Simulation summary

formula  space group  case  theory  remark  result  experiment
monoclinic K₂MgZrO₄  C2/m, #12  -  DFT-r2SCAN  -  high-frequency dielectric constant 3.38; frequency of the lowest Γ-point optical mode 117 1/cm; highest optical phonon frequency for q → 0 including the nonanalytic term 656 1/cm; lowest polar phonon frequency 117 1/cm; birefringence Δn at zero frequency 1.76  -
Be2BrF3  C2  -  DFT-r2SCAN  -  atomic volume 16.0 A^3/atom  -
cubic PdHg₂  Fm3̄m, #225  wavelength: 633, thickness: 10  DFT-PBEsol  -  plasma energy (minimum over polarisation directions) 6.87 eV; reflectance R at λ = 633 nm 73 %; plasmonic FOM (−Re ε/Im ε) at 633 nm 1.36; color coordinate L* 84; a* (+ red, − green) 3; b* 9  -
cubic ZnF₂  Fm3̄m, #225  -  r2SCAN+U  -  D_calc 5.54 g cm⁻³  ZnF2 (tetragonal, P42/mnm): density 4.9 g/cm³
AlVO4  C2/m  -  DFT-r2SCAN  -  E_form -2.83 eV per atom  -
monoclinic TlCu₃S₂  C2/m, #12  -  DFT-HSE06  -  calculated VBM–CBM gap 1.14 eV  -
tetragonal LiMgIn₂  P4/mmm, #123  -  r2SCAN, from the optical spectrum  -  intraband plasma energy ħω_p 8.26 eV  -
cubic CaCd₃  Pm3̄m, #221  wavelength: 532, thickness: 10  PBEsol, from the optical spectrum  -  intraband plasma energy ħω_p 7.47 eV  -
tetragonal LiSc(SO₄)₂  P4̄, #81  -  r2SCAN+rVV10  -  total magnetic moment per atom 0.00 Bohr magnetons per atom  -
tetragonal MgHgSn  P4mm, #99  -  DFT-r2SCAN  -  E_form -0.05 eV per atom  -
hexagonal Tc₂B₂C  P6₃/mmc, #194  -  time-dependent LDA  -  energy of the dominant peak in the electron energy-loss spectrum from time-dependent DFT 28.4 eV  -
tetragonal Ba₃Ni₄P₄H₂  P4/mmm, #123  -  r2SCAN, from the Fermi surface  -  mean plasma frequency 3.98 eV  -
trigonal CdTlAs  P3m1, #156  -  DFT-r2SCAN  -  atomic volume 28.5 A^3/atom  -
monoclinic HfS₃  P2₁/m, #11  -  HSE06+D3  -  atomic volume 19.6 A^3/atom  -
rhombohedral Li₂YCu₂Si₂  R3̄m, #166  -  DFT-r2SCAN  -  total magnetic moment per atom 0.00 Bohr magnetons per atom  -
orthorhombic Sr₂Nb₂O₇  Ima2, #46  -  DFT-r2SCAN  without LO-TO splitting  ω_max(Γ) 867 1/cm  Sr2Nb2O7 (Cmc21): highest zone-centre phonon 864.9 cm⁻¹ (300 K, Raman scattering)
tetragonal LaOI  P4/nmm, #129  -  r2SCAN+D4  -  frequency of the lowest Γ-point optical mode 61 1/cm; highest optical phonon frequency for q → 0 including the nonanalytic term 522 1/cm; smallest eigenvalue of the total (electronic + ionic) static dielectric tensor 6.40  -
tetragonal Na₂BaSiSe₄  I4̄2m, #121  -  DFT-r2SCAN  -  calculated VBM–CBM gap 2.48 eV  -
Pb4CdTe5  R-3m  -  r2SCAN+rVV10  -  calculated minimum direct band gap 1.03 eV  -
cubic Sc₂TcBe  Fm3̄m, #225  -  PBEsol with the coupling to phonons  -  Sommerfeld coefficient 11.37 mJ/(mol K²)  -
rhombohedral Ni₃S₂  R32, #155  -  DFT-r2SCAN  -  E_form -0.43 eV per atom  formation enthalpy -216 kJ/mol (298 K)
monoclinic Rb₃BN₂  C2/c, #15  gap: HSE06, wavelength: 589, thickness: 500  r2SCAN with independent particles and HSE06's gap  -  IPA optical dielectric constant 3.40  -
tetragonal KBF₄  I4̄2m, #121  -  r2SCAN, of the electrons alone, at long wavelengths  -  Δn 0.012; refraction index 1.316  KBF4 (Pnma): size of the birefringence 0.001; KBF4 (avogadrite, Pnma): refractive index 1.3 (at 589 nm)
trigonal RbZn₂As₂H  P3m1, #156  -  DFT-r2SCAN  -  calculated VBM–CBM gap 0.49 eV  -
monoclinic PClF₂  P2₁/m, #11  -  DFT-r2SCAN  -  E_form -1.91 eV per atom  -
rhombohedral LuH  R3̄m, #166  -  DFT-PBEsol  -  D_calc 9.48 g cm⁻³; Fermi-level density of states 0.57 per eV per atom  -
ZrSnF6  Fm-3m  -  DFT-HSE06  -  calculated minimum direct band gap 5.57 eV  -
orthorhombic TlInCl₂  Amm2, #38  -  r2SCAN+rVV10  -  D_calc 5.61 g cm⁻³; cohesive energy per atom 3.01 eV per atom  -
Ba2ZnAs2  Ibam  -  DFT-r2SCAN  -  D_calc 5.29 g cm⁻³; formation energy ΔE_cp relative to the most competing phases -64 meV per atom; cohesive energy per atom 3.42 eV per atom  -
Y3Th12P16  Im-3m  -  r2SCAN, for the best-conducting or the mean polarisation  -  energy of the first plasmon for the polarisation of highest conductivity or averaged over polarisations 1.37 eV  -
orthorhombic InAl₂AsTe₃  Pmm2, #25  -  DFT-PBE  -  D_calc 4.67 g cm⁻³; formation energy ΔE_cp relative to the most competing phases 38 meV per atom; cohesive energy per atom 3.15 eV per atom  -
CaB2O4  C2/c  -  DFT-r2SCAN  -  D_calc 2.72 g cm⁻³; formation energy ΔE_cp relative to the most competing phases 25 meV per atom; cohesive energy per atom 6.60 eV per atom  CaB2O4 (calciborite, Pccn): density 2.878 g/cm³